First-principles data

| Formula | Symmetry | Case | Theory | Result | lab value |
|---|---|---|---|---|---|
| osbornite (titanium nitride) | - | - | BEEF-vdW | lattice constant a 4.251 Å | a = 4.244 Å |
| zircon-type erbium orthovanadate | - | - | optB88-vdW | bulk modulus 143 GPa | bulk modulus = 134 GPa (single crystal, single-crystal XRD in helium) |
| GdScO3 (gadolinium scandate) | Pnma | - | revPBE+D3 | electronic permittivity 4.96 | - |
| γ-copper(I) iodide | - | - | revPBE+D3 | elastic constant C33 58.2 GPa; elastic constant C44 20.2 GPa; elastic constant C66 20.2 GPa | C44 = 18.2 GPa (sphalerite) |
| RuO2 (ruthenium dioxide) | Pa-3 | - | HSEsol | bulk modulus 322 GPa | bulk modulus = 399 GPa (cubic Pa-3) |
| Ag2In2GeSe6 | Cc | - | B3LYP | lattice constant a 13.222 Å; lattice constant b 7.827 Å; lattice constant c 13.194 Å; cell angle β 108.86 degrees | a = 12.692, b = 7.492, c = 12.644 Å (on the paper's own axes) |
| B2 ScAl | Pm-3m | - | LDA | lattice constant a 3.307 Å | a = 3.45 Å (CsCl type, 298 K) |
| pseudobrookite magnesium dititanate | - | at the r2SCAN geometry | TASK | calculated band gap 3.67 eV | band gap = 3.6 eV (298 K) |
| CuMnO2 | C2/m | - | RPBE | formation energy -1.14 eV/atom | - |
| Be4Si2O7(OH)2 | Cmc21 | - | r²SCAN | bulk modulus 74 GPa | bulk modulus = 70 GPa (bertrandite, single crystal, isothermal, static compression) |
| ZrSiS | P4/nmm | - | LAK | formation energy -1.27 eV/atom | - |
| In2Te3 (indium(III) telluride) | Imm2 | - | HSE06 | calculated least direct gap 0.98 eV | In2Te3 (F-43m): smallest direct gap = 1.14 eV (298 K) |